Computed values

tetragonal RbLiTe (P4/nmm)
functional: r2SCAN
average volume per atom: 33 A^3/atom

CaTe (P63/mmc), +0.5% uniaxial strain along [1-100]
functional: vdW-DF3-opt1
average volume per atom: 32 A^3/atom
lab value: unstrained CaTe (Fm-3m): volume 31.93 Å³/atom (diffraction)